Calculated properties

## Cd4S3Se (space group #6), +3% shear strain between [100] and [001]
DFT-r2SCAN results
mean electron mass: 0.14 electron masses

## Hf2Au4Cd3 (space group #164)
DFT (LDA) results
remark: doubtful: it includes the strain energy of another functional's geometry
energy of formation: -0.4 eV per atom

## CeFeGe2 (space group #63), on the lattice of CeFeSi2
DFT-HSE06 results
calculated band gap: 0.0 eV

## Au3Mg (space group #139)
AM05 results
density of states within about 0.2 eV of the Fermi level: 0.298 states/eV per atom
mean Fermi velocity: 11.49 10⁵ m/s

## MgZnTiO4 (space group #8)
DFT-r2SCAN results
onset of strong absorption (10 per μm): 3.606 eV
reflectance at 589 nm: 14.47 %
refractive index at 589 nm: 2.228
extinction coefficient at 589 nm: 0.000
refractive index at 193 nm: 2.181
extinction coefficient at 193 nm: 1.205

## Nb3TiC2Sn2 (space group #156)
PET-OMAD-S (machine-learned potential) results
shear modulus (Hill average): 77.91 GPa
Young's modulus (Hill average): 199.1 GPa
elastic constant C11: 237.9 GPa
elastic constant C12: 91.80 GPa
elastic constant C13: 112.7 GPa
elastic constant C33: 236.2 GPa

## Ta3Co (space group #63), on the lattice of Ta3Rh
DFT-PBEsol results
density of states within about 0.2 eV of the Fermi level: 0.929 states/eV per atom
spin polarisation near the Fermi level: 23.45 %
largest spin moment on one atom: 1.006 μB

## Fe3Co3Pd2 (space group #99), at 9 GPa
EAM (force field) results
volume: 12 Å³ per atom

## Nb2Ti4Ta3 (space group #164), on the lattice of Nb2Ti4Mo3
DFT-r2SCAN results
density of states within about 0.2 eV of the Fermi level: 1.528 states/eV per atom

## Fe2Pt (space group C2/m), at 3 GPa
DFT-r2SCAN results
net moment: 2.0 μB per atom

## Ge2H6O2S (space group #63)
rVV10 results
mean electron mass: 0.78 electron masses

## Na4Y2ScInS8 (space group #12), +2% biaxial strain in the (100) plane
rVV10 results
calculated band gap: 1.1 eV

## ZnSc2HfO6 (space group #187)
SevenNet-l3i5 (machine-learned potential) results
volume: 12 Å³ per atom

## Sc2O3 (space group #61)
BEEF-vdW results
calculated smallest direct gap: 4.027 eV
measured: Sc2O3 (Ia-3): optical gap = 5.65 eV (polycrystal, Tauc analysis of the UV absorption edge)

## Np (space group #129)
AM05 results
density of states within about 0.2 eV of the Fermi level: 2.141 states/eV per atom

## ZnNbF6 (space group #225), -1.5% biaxial strain in the (001) plane
DFT-r2SCAN results
remark: doubtful: the average over energy may be far from the value at the Fermi level itself, and can even change the other way
density of states within about 0.2 eV of the Fermi level: 1.843 states/eV per atom